| crystal | symmetry | measured | method | V/N [Å³ per atom] |
|---|---|---|---|---|
| trigonal Ca$_2$Ga$_3$Ge | P3m1 | - | r2SCAN | 22.7 |
| tetragonal PbBiS$_2$F | P4/nmm | - | optB86b-vdW | 22.7 |
| rhombohedral Fe$_6$CoAl | R$\bar{3}$m | - | r2SCAN | 11.8 |
| monoclinic Y$_5$Ru$_2$O$_{12}$ | C2/m | - | r2SCAN | 13.1 |
| β-pyrochlore RbOs$_2$O$_6$ | - | volume 14.34 Å³/atom (2 K, diffraction) | PBEsol | 14.3 |
| α-ThSi2-type LaGe2 | I41/amd | - | r2SCAN | 24.1 |
| cubic Ca$_5$B$_3$N$_6$ | Im$\bar{3}$m | - | r2SCAN | 14.1 |
| trigonal LiGeSbTe$_3$ | P3m1 | - | r²SCAN+rVV10 | 27.8 |
| tetragonal Cd$_2$ZnTe$_2$Se | I$\bar{4}$m2 | - | r²SCAN+rVV10 | 30.3 |
| hexagonal Er$_5$Al | P$\bar{6}$2m | - | r²SCAN+rVV10 | 27.0 |
| tetragonal Ag$_2$InAlSe$_4$ | I$\bar{4}$ | - | r²SCAN+rVV10 | 25.9 |
| rhombohedral GeAs$_2$S$_4$ | R$\bar{3}$m | - | HSE06+D3 | 19.1 |
| hexagonal Dy | P6$_3$/mmc | - | optB86b-vdW | 30.1 |
| monoclinic Ga$_2$AlTe$_3$ | C2/m | - | r2SCAN | 32.6 |
| cubic Sn$_6$SiO$_8$ | F$\bar{4}$3m | Sn6SiO8 (P63mc): volume 18.77 Å³/atom (diffraction) | r²SCANh | 18.5 |
| orthorhombic La$_3$IrO$_7$ | Cmcm | - | r2SCAN | 14.5 |
| Hf3ZrN2 | Pm | - | r2SCAN | 15.5 |
| orthorhombic Y$_3$Ir$_3$Al | Cmcm | - | r2SCAN | 20.6 |
| orthorhombic V$_3$AsN | Cmcm | - | r2SCAN | 12.1 |
| orthorhombic La$_2$Ni$_2$Cd$_3$ | Cmmm | - | r2SCAN | 22.6 |
| rhombohedral Sc$_2$RuZn$_3$ | R$\bar{3}$m | - | r2SCAN | 16.2 |
| orthorhombic Ba$_2$Sn | Pnma | - | vdW-DF3-opt2 | 42.2 |
| orthorhombic ScPt$_2$In$_2$ | Pmmn | - | r²SCAN+rVV10 | 19.9 |
| cubic Mn$_6$Ni$_{16}$As$_7$ | Fm$\bar{3}$m | volume 12.77 Å³/atom (diffraction) | r2SCAN | 12.3 |
| rhombohedral ZnPdF$_6$ | R$\bar{3}$ | volume 12.10 Å³/atom (diffraction) | r²SCAN+rVV10 | 11.7 |
| trigonal La$_4$Ge$_2$I$_3$ | P$\bar{3}$m1 | - | r²SCAN+rVV10 | 35.4 |
| monoclinic HfZr$_5$C$_5$ | C2/m | - | r2SCAN | 14.2 |
| YZr3N4 | R-3m | - | r2SCAN | 12.6 |
| tetragonal ordered GeTe$_{0.8}$Se$_{0.2}$ | I4/mmm | - | r²SCAN+rVV10 | 25.4 |
| AgZn2InPo4 | I-42m | - | r2SCAN | 34.5 |
| monoclinic BiRuO$_4$ | P2$_1$/c | - | r2SCAN | 12.6 |
| triclinic Sm$_3$(BO$_3$)S$_3$ | P$\bar{1}$ | - | r2SCAN | 17.4 |